DFT results

half-Heusler titanium nickel tin by PET-OMAD-S (machine-learned potential) => polycrystalline shear modulus in the Voigt-Reuss-Hill approximation 68.54 GPa, Young's modulus (Voigt–Reuss–Hill average) 173.9 GPa, single-crystal elastic constant C11 229.0 GPa, single-crystal elastic constant C12 73.18 GPa, single-crystal elastic constant C44 62.92 GPa, Poisson's ratio (Hill) 0.268; vs expt.: shear modulus = 67.5 GPa (half-Heusler, isotropic polycrystal, printed as c44, RUS), Young's modulus = 171.6 GPa, Poisson's ratio = 0.271 (half-Heusler, polycrystal, RUS)